Calculated properties

DFT-r2SCAN predicts that half-Heusler TiNiSb has a volume of 17.2 Å³/atom. In experiments on it, the volume is 16.92 Å³/atom (diffraction).

DFT-HSE06 gives CsNb3O8 (Cmcm) a computed least direct gap of 4.30 eV.

DFT-r2SCAN predicts that CsTiF5 (P4/m) has a density of 3.39 g/cm³, an energy above competing phases of 42 meV/atom and a cohesive energy of 4.97 eV/atom.

DFT-PBEsol gives tetragonal BaAuTl<sub>3</sub> (No. 107) a resistivity at 300 K of a square wire 8 nm wide of 46.3 μΩ cm.

r2SCAN, from the optical spectrum gives tetragonal MgHg<sub>2</sub> (No. 139) a plasma energy of the free electrons of 6.90 eV.

DFT-HSE06 predicts that BeO (Pnnm) has a computed band gap of 9.41 eV. In experiments on BeO (P63mc), the band gap is 10.6 eV.

r2SCAN+rVV10 gives orthorhombic Rb<sub>2</sub>HgTe<sub>2</sub> (No. 36) a density of 5.18 g/cm³, an energy above competing phases of 35 meV/atom and a cohesive energy of 2.35 eV/atom.

DFT-r2SCAN gives TlTmO2 (R-3m) a density of 10.36 g/cm³.

DFT-HSE06 gives tetragonal BaLa<sub>2</sub>BeO<sub>5</sub> (No. 140) a computed least direct gap of 5.11 eV.

r2SCAN+rVV10 predicts that Cr2S3 (R-3c) has a density of 3.93 g/cm³ and a cohesive energy of 4.40 eV/atom. Experimentally, Cr2S3 (phase not stated) has a density of 3.77 g/cm³ (292 K) and a cohesive energy of 4.05 eV per atom (heats of formation).

PBEsol, for the best-conducting or the mean polarisation predicts that tetragonal AgCu<sub>2</sub>S<sub>2</sub> (No. 113) (wavelength: 633, thickness: 200) (remark: above a zero of ε1 at 0.40 eV that is too damped to count) has an energy of the lowest plasmon for the best-conducting or the mean polarisation of 17.21 eV.

DFT-HSE06 gives hexagonal CsAlF4 (P-62m) a volume of 16.5 Å³/atom. Experimentally, it has a volume of 16.12 Å³/atom (diffraction).

r2SCAN+rVV10 gives tetragonal ordered Mg<sub>0.5</sub>Zn<sub>0.5</sub>Te (No. 122) a mean electron mass of 0.17 m_e.

DFT-PBEsol predicts that tetragonal BaPd<sub>2</sub>Cd<sub>4</sub> (No. 136) has a mean linear thermal expansion at 300 K in the full quasi-harmonic approximation by PBEsol of 17.7 10⁻⁶/K, a share of the other modes' expansion at 300 K that stiffening modes cancel, by PBEsol of 0.0 % and a mismatch with 21 × 10⁻⁶/K of the mean linear thermal expansion at 300 K by PBEsol of 5.1 10⁻⁶/K.

DFT-r2SCAN gives LaPd5 (P6/mmm) an energy of formation of -0.59 eV/atom.

DFT-r2SCAN predicts that Na2Li4Br3Cl3 (Cm) has a hydrostatic piezoelectric coefficient of 16.4 pC/N, a largest piezoelectric shear coefficient of 107.5 pC/N and a largest coupling of a shear thickness vibration of 43.5 %.